Computed values

Task: estimate the HSE06 result for tetragonal Nb2MoAl in P4_2/mmc, #131.
Answer: density of states within about 0.2 eV of the Fermi energy 0.649 states/eV per atom

Task: estimate the optB88-vdW result for trigonal ZrAg5O3 in P31m, #157.
Answer: density of states within about 0.2 eV of the Fermi energy 0.153 states/eV per atom

Q: What does r²SCAN give for orthorhombic IrRh2 in Immm, #71?
A: The dimensionless electron–phonon coupling λ_el-ph is 0.417 and the electron mean free path (EMFP) at 300 K is 7.105 nm.

Task: estimate the PBEsol result for rhombohedral Ti2AlN in R-3m, #166.
Answer: basal-plane resistivity due to electron-phonon scattering at 300 K 21.58 uOhm cm, phonon-limited resistivity along the c axis at 300 K 20.75 uOhm cm, dimensionless electron–phonon coupling λ_el-ph 0.287 and electron mean free path (EMFP) at 300 K 8.599 nm
Experimentally, Ti2AlN (P63/mmc) has a resistivity of 34.3 μΩ cm (300 K, residual resistivity ratio 2.8) and a resistivity of 39 μΩ cm (295 K).

Task: estimate the r²SCAN result for orthorhombic Ba6SrCa2Zn3 in Cmm2, #35.
Answer: crystallographic density D_x 3.714 g cm⁻³, average nearest-neighbor distance ⟨d_NN⟩ 3.493 Å, unit-cell parameter a 5.686 Å, cell length b 17.10 Å, c 10.93 Å and mean interatomic distance between strontium and its 4 nearest neighbouring atoms 3.320 Å

Task: estimate the r²SCAN result for monoclinic InGaV2O8 in C2/m, #12.
Answer: κ_l,avg (300 K) 10.67 W m⁻¹ K⁻¹ and κ_l,avg (300 K, no isotope scattering) 10.70 W m⁻¹ K⁻¹

Task: estimate the GW (G0W0@PBEsol) result for trigonal InGaBP3 in P3m1, #156 (-3% strain along the [0001] axis, no transverse cell relaxation).
Answer: calculated minimum direct energy gap 0.680 eV

Q: What does r²SCAN give for orthorhombic VNb2C2 in Immm, #71 (remark: without LO-TO splitting)?
A: The highest-frequency Γ mode without LO–TO splitting is 686 cm^-1.

Q: What does r²SCAN give for trigonal SrMgZn2Ge2 in P-3m1, #164 (-2.4% biaxial strain in (0001), no Poisson relaxation)?
A: The average nearest-neighbor distance ⟨d_NN⟩ is 2.626 Å, the shortest center-to-vertex distance in the Zn coordination polyhedron is 2.430 Å and the largest Zn–ligand distance in the first coordination shell is 2.430 Å.

Task: estimate the SG4 result for rhombohedral AuCuBr6 in R-3, #148.
Answer: frequency of the lowest Γ-point optical mode (negative values denote imaginary frequencies) 36.57 cm^-1

Q: What does PBEsol+U give for triclinic Cs3CuF6 in P-1, #2 (at a pressure of 6 GPa)?
A: The largest on-site spin moment is 1.170 μB.

Task: estimate the HSE12s result for monoclinic Ge7C in Pm, #6.
Answer: B_0 87 GPa